Measurements on WO3 (P21/c) find a band gap of 2.7 eV (n-type).
Task: estimate the DFT-HSE06 result for rhombohedral tungsten trioxide (WO$_{3}$) in No. 161.
Answer: computed energy gap 3.53 eV

Q: What does r2SCAN+U give for monoclinic KBa$_{14}$GdNi$_{16}$O$_{32}$ in No. 6 (remark: the magnetic order is undecided)?
A: The largest site-resolved magnetic moment is 6.87 μ_B, the saturation magnetisation μ_0M_s is 0.08 T and the energy by which FM order is favored over the best competing order is 0.0 meV per magnetic atom.

Q: What does DFT-HSE06 give for trigonal PbCu$_{2}$TiS$_{4}$ in No. 152?
A: The computed smallest direct gap is 2.30 eV, the computed band gap with SOC is 1.90 eV, the crystal density is 4.86 g/cm^3 and the energy relative to the most stable decomposition products is 60 meV per atom.

Q: What does DFT-r2SCAN give for rhombohedral Zr$_{9}$Au$_{4}$C$_{6}$ in No. 166?
A: The crystal density is 9.21 g/cm^3, the energy relative to the most stable decomposition products is 16 meV per atom, the cohesive energy (E$_{coh}$) is 6.68 eV atom⁻¹ and the density of states at the Fermi level is 0.43 per eV per atom.

Task: estimate the r2SCAN+rVV10 result for monoclinic Cs$_{6}$SnO in No. 12.
Answer: incompressibility 4 GPa

Q: What does DFT-r2SCAN give for orthorhombic KNaNiP$_{2}$ in No. 69?
A: The crystal density is 2.95 g/cm^3, the energy relative to the most stable decomposition products is 246 meV per atom, the cohesive energy (E$_{coh}$) is 2.99 eV atom⁻¹ and the density of states at the Fermi level is 0.51 per eV per atom.

Q: What does r2SCAN+rVV10 give for TlBaCaY(C2O4)4·8H2O in I-4?
A: The formation enthalpy is -1.50 eV atom⁻¹.

Experiment gives BaThO3 (Pm-3m) a volume of 17.98 Å³/atom (diffraction).
Q: What does r2SCAN+U give for orthorhombic barium thorate (BaThO$_{3}$) in No. 62?
A: The volume is 18.3 Å3/atom.

Q: What does DFT-HSE06 give for monoclinic NaBiTiO$_{4}$ in No. 14?
A: The computed energy gap is 3.94 eV.

Task: estimate the DFT-r2SCAN result for the (010) orthorhombic TaMo$_{2}$Te$_{5}$I surface in No. 59.
Answer: ionisation energy 4.74 eV

Task: estimate the DFT-r2SCAN result for trigonal Cu$_{2}$Al$_{3}$ in No. 164.
Answer: volume 14.5 Å3/atom

Task: estimate the r2SCAN+rVV10 result for the (143) orthorhombic Cs$_{2}$Cd$_{3}$S$_{4}$ surface in No. 72.
Answer: surface formation energy 0.41 J/m2

Task: estimate the DFT-HSE06 result for monoclinic RhSnCl$_{5}$ in No. 4.
Answer: computed smallest direct gap 3.25 eV

Q: What does DFT-r2SCAN give for the (001) monoclinic AgAuSe surface in No. 12?
A: The surface formation energy is 0.40 J/m2.

Q: What does a fit to the RPA's screening (on r2SCAN's bands) give for tetragonal NaSn$_{2}$F$_{5}$ in No. 133?
A: The screening parameter is 1.23 Å⁻¹.

Q: What does the study of a defect (r2SCAN+rVV10, against HSE06's band edges, with one trapped carrier's self-interaction removed) give for Li on Mg's site in Mg2Al2Te2SeS2 in P-3m1?
A: The defect formation energy E$_{f}$ (E$_{F}$ at midgap, most favorable chemical potentials) is 0.81 eV.